DFT results

## AlIn₂As₃ (Imm2)
WC results
remark: doubtful: it includes the strain energy of another functional's geometry
enthalpy of formation: -0.30 eV atom⁻¹

## ordered HgSe₀.₄Te₀.₆(100) slab (C2), film thickness 15.4 Å
DFT-PBE results
ionization potential: 5.43 eV

## SnPtS2Se2 (Pm), neutral Pt-on-Se antisite (next to 2 Pt and 1 Sn), 24-atom cell, from the pure elements
optB88-vdW results
remark: doubtful: it includes the strain energy of another functional's geometry
ΔEf: 1.22 eV

## Ti3NbSi8 (Amm2), As substituting for Si (next to 2 Nb, 4 Si and 2 Ti), 6.25% As
DFT-PBEsol results
D(E) averaged from about 0.4 eV below to about 0.4 eV above EF: 0.397 states/eV per atom

## ZnPbSSe(112̄0) slab (P3m1), film thickness 5.9 Å
DFT (LDA) results
remark: doubtful: the cells may differ in a second way, such as a distortion that only some of them made, so their differences needn't come from the stated change
ionization potential: 5.44 eV

## CoFe₄(110) slab (I4/m), film thickness 9.0 Å
DFT-PBE results
E_vac − EF: 4.02 eV

## cubic disodium molybdate
DFT-PBE results
cell volume per atom: 14.0 Å3/atom
expt.: volume = 13.50 Å³/atom (298 K, diffraction)

## AlGaAu (I4̄m2), neutral Ga-on-Au antisite defect, 24-atom supercell at +4.5% (001) epitaxial strain
rev-vdW-DF2 results
D(E) averaged from about 0.4 eV below to about 0.4 eV above EF: 0.295 states/eV per atom

## Zn₂Ca₃BaN₄ (Amm2)
MACE-MPA-0 (machine-learned potential) results
enthalpy of formation: -0.59 eV atom⁻¹

## Ni₃Cu₂Al₅ (C2/m)
DFT-PBE results
enthalpy of formation: -0.46 eV atom⁻¹

## Sn₂AgPd₂(112̄0) slab (P3m1), film thickness 6.7 Å
DFT-PBE results
remark: doubtful
D(E) averaged from about 0.2 eV below to about 0.2 eV above EF: 0.387 states/eV per atom

## Sb₈Se₅STe₆ (P1)
PET-OMAD-S+D3(BJ) (machine-learned potential) results
Voigt–Reuss–Hill shear modulus: 22.84 GPa
Young's modulus (Voigt–Reuss–Hill average): 59.17 GPa
frequency of the highest optical mode at Γ in the computed cell: 210.3 cm^-1
ΔH_mix relative to Sb₄S₃Te₃ (P1) and Sb₄Se₃Te₃ (P1): 0.730 meV atom⁻¹

## In2S3 (R-3c), (0001) surface, 5.9 Å film
HSE06+D3(BJ) results
electron affinity: 4.13 eV

## VMo3Te5S3 (Pm)
r²SCAN+rVV10+SOC results
calculated electronic band gap: 0.00 eV

## TaSiC2 (P3m1)
DFT-PBE results
enthalpy of formation: 0.09 eV atom⁻¹

## AlGa₂P₂As (P3m1), C-on-As substitution, site fraction 1/4
DFT (r2SCAN) results
remark: doubtful
total spin magnetic moment of the cell: 0.221 Bohr magnetons
largest single-site spin moment (m_max): 0.023 Bohr magnetons